In experiments on Tl3AsS4 (Pnma), the band gap is 1.8 eV. LAK predicts that Tl3AsS4 (space group Pnma, #62) (on the r2SCAN+rVV10 structure) has a calculated least direct gap of 2.02 eV.

vdW-DF-cx predicts that jadarite (NaLiHSiB3O8) has a lattice constant a of 6.762 Å, a lattice constant b of 13.920 Å, a lattice constant c of 7.698 Å and a cell angle β of 124.12 degrees.

In experiments on LiCoO2 (R-3m), a = 2.805, c = 14.06 Å (hexagonal layered). vdW-DF2 gives layered LiCoO2 (space group R-3m) a lattice constant a of 2.903 Å and a lattice constant c of 14.229 Å.

As measured, LuMnO3 (P63cm) has an ordered moment of 3.7 μB (hexagonal YMnO3 type, for Mn, neutron diffraction). r2SCAN+rVV10 gives LuMnO3 (space group P63cm) a spin moment of Mn of 3.16 μB.

DFT (r2SCAN) gives sulvanite Cu3VS4 (space group P-43m) (remark: the highest of several) a LO phonon at Γ of 459 cm⁻¹.

In the lab, Ru2Si3 (Pbcn) shows a = 10.991, b = 8.905, c = 5.495 Å (diffraction, on the paper's own axes). vdW-DF-cx predicts that orthorhombic ruthenium sesquisilicide has a lattice constant a of 11.063 Å, a lattice constant b of 8.964 Å and a lattice constant c of 5.536 Å.

PBE0 predicts that corundum-type titanium(III) oxide has a spin moment of Ti of 0.60 μB.

B3LYP predicts that β-palladium hydride has an isotropic shear modulus of 22.8 GPa, an isotropic Young's modulus of 65.2 GPa, an isotropic Poisson's ratio of 0.432, an elastic constant C11 of 163 GPa, an elastic constant C12 of 157 GPa and an elastic constant C13 of 157 GPa.

Experimentally, ZnMn2O4 (I41/amd) has a highest zone-centre phonon of 679 cm⁻¹ (tetragonal spinel, ceramic, 300 K, micro-Raman scattering). BLYP predicts that tetragonal spinel zinc manganite (remark: without LO-TO splitting) has a highest zone-center phonon frequency of 626 cm⁻¹.

In the lab, Zr2Ga (I4/mcm) shows a = 6.708, c = 5.437 Å (diffraction). vdW-DF-cx gives Zr2Ga (space group I4/mcm, #140) a lattice constant a of 6.641 Å and a lattice constant c of 5.391 Å.

Experimentally, HfTe2 (P-3m1) has a = 3.95, c = 6.69 Å (1T). DFT-LDA gives 1T-hafnium ditelluride (space group P-3m1, #164) a lattice constant a of 3.836 Å and a lattice constant c of 6.510 Å.

r2SCANh predicts that jamesonite Pb4FeSb6S14 has a calculated band gap of 1.63 eV.